Simulation summary

ScSb3Se4Te2, sheet, +3% uniaxial strain in its plane, at right angles to a shortest lattice vector by LAK (remark: doubtful) -> conduction-band effective mass 0.22 m₀
davemaoite (CaSiO3) in Pm-3m, no. 221, under uniaxial strain of -4.5% in the [001] direction by rMGGAC -> conduction-band effective mass 0.40 m₀
As2O3 in R3m, no. 160, under uniaxial strain of -1% in the [1-100] direction by DFT (LDA) (remark: doubtful: it relaxed to a cell whose proportions differ from the given one's by over 8%) -> conduction-band effective mass 0.43 m₀
LiLuRhSb in F-43m, no. 216 by DFT-r2SCAN -> conduction-band effective mass 0.32 m₀
Ba2YInAg2S2Se4 in C2/m, no. 12 by DFT-PBEsol -> conduction-band effective mass 0.18 m₀
Lu8O8H7F in R3m, no. 160, at 5 GPa by DFT-HSE06 -> conduction-band effective mass 0.84 m₀
Cs2TlAlCl6 in Fm-3m, no. 225, ε_biax = +0.75% in the (111) plane by DFT-PBEsol (remark: doubtful) -> conduction-band effective mass 0.43 m₀
Li5CoSeO2 in P4/mmm by MS-PBEl -> conduction-band effective mass 0.45 m₀
Sb7O5F11 in C2, no. 5, at 7.5 GPa by DFT-PBEsol (remark: doubtful) -> conduction-band effective mass 1.08 m₀
demicheleite-(Br) (BiSBr), ε_biax = +3.6% in the (010) plane by DFT (LDA) -> conduction-band effective mass 0.37 m₀
Cs3NaS2 in P-4m2 by DFT-r2SCAN -> conduction-band effective mass 0.37 m₀
Bi2O2Se in I4/mmm, +0.75% shear strain between [001] and [100] by HISS+SOC -> conduction-band effective mass 0.21 m₀ [experiment: unstrained Bi2O2Se (body-centred tetragonal, I4/mmm): electron mass 0.14 m_e (single crystal, in the basal plane, 10 K, ARPES)]
Cs2ScI5 in P4/mmm, no. 123, under uniaxial strain of -1.5% in the [001] direction by DFT-PBEsol (remark: doubtful) -> conduction-band effective mass 2.19 m₀
hexagonal SrNiO3 in P63/mmc, +1.5% uniaxial strain along [1-100] by HISS (remark: doubtful) -> conduction-band effective mass 1.30 m₀
HfO3 in Cmcm, no. 63 by rev-vdW-DF2 -> conduction-band effective mass 1.00 m₀
RhTeBr in R3m by DFT (LDA) -> conduction-band effective mass 0.54 m₀
RbKLiSb in P-6m2 by DFT-PBEsol -> conduction-band effective mass 0.15 m₀
PtSnSe3 in C2/m, no. 12, +3.6% shear deformation between [100] and [010] by r²SCAN+rVV10 -> conduction-band effective mass 0.33 m₀
InVO4 in I41/a, no. 88, +3% shear deformation between [100] and [001] by rMS-RPBEl -> conduction-band effective mass 1.06 m₀
CdHg2S2Se in C2, no. 5 by r²SCAN+rVV10 -> conduction-band effective mass 0.45 m₀
ordered Hf0.5Ti0.5O2 in P4/nmm, no. 129, using the HfZrO4 cell parameters by LAK -> conduction-band effective mass 1.75 m₀
GaB2P2Sb in P3m1, no. 156 by vdW-DF3-opt1 (remark: doubtful: the gap is so narrow that the bands may be inverted) -> conduction-band effective mass 0.34 m₀
C14N2H6TeSe in P1, no. 1 by r²SCAN+D3(BJ) (remark: doubtful) -> conduction-band effective mass 0.41 m₀
BeCd2SSe2 in Cm, no. 8 by DFT-r2SCAN -> conduction-band effective mass 0.17 m₀